Calculated properties

compound	symmetry	case	method	V/N [Å^3/atom]	experiment
Hg3SeTe2	P3m1	-1.2% uniaxial strain along [0001]	optB88-vdW	34.4	-
AsTe	Fm-3m	+0.5% biaxial strain in the (111) plane	LDA	24.9	-
SiGa	I-4m2	-	MACE-MPA-0 (machine-learned potential)	16.8	-
Al2ScYN4	R-3m	-	PET-OMAD-S (machine-learned potential)	10.5	-
In2CaSbP	P63mc	-	PBE	29.0	-
Li8PbO6	R-3	-	PBE	9.7	volume 9.24 Å³/atom (diffraction)
InGa3Se4	Cm	+1.5% uniaxial strain along [100]	PET-OMAD-S+D3(BJ) (machine-learned potential)	24.2	-
BTaC2	P63mc	-	PBE	10.5	-
MoWTe4	P-3m1	-	optB88-vdW	27.2	-
Co7PtGe7Si	Cm	-2% biaxial strain in the (010) plane	PET-OMat-S (machine-learned potential)	13.5	-
SnCu3	P63/mmc	-	PBEsol	13.9	SnCu3 (Cmcm): volume 14.28 Å³/atom (293 K, diffraction)
Cu6S2HCl	C2	-	PET-OMat-S (machine-learned potential)	14.4	-
WTa	P3m1	-	PBEsol	17.1	-
Tl2As2SnS6	P-3	-	PBE	27.0	volume 25.17 Å³/atom (diffraction)
Nb3YC3	P-6m2	+3% biaxial strain in the (0001) plane	PBE	16.4	-
AuInSb2	P3m1	-	PET-OMAD-S (machine-learned potential)	31.1	-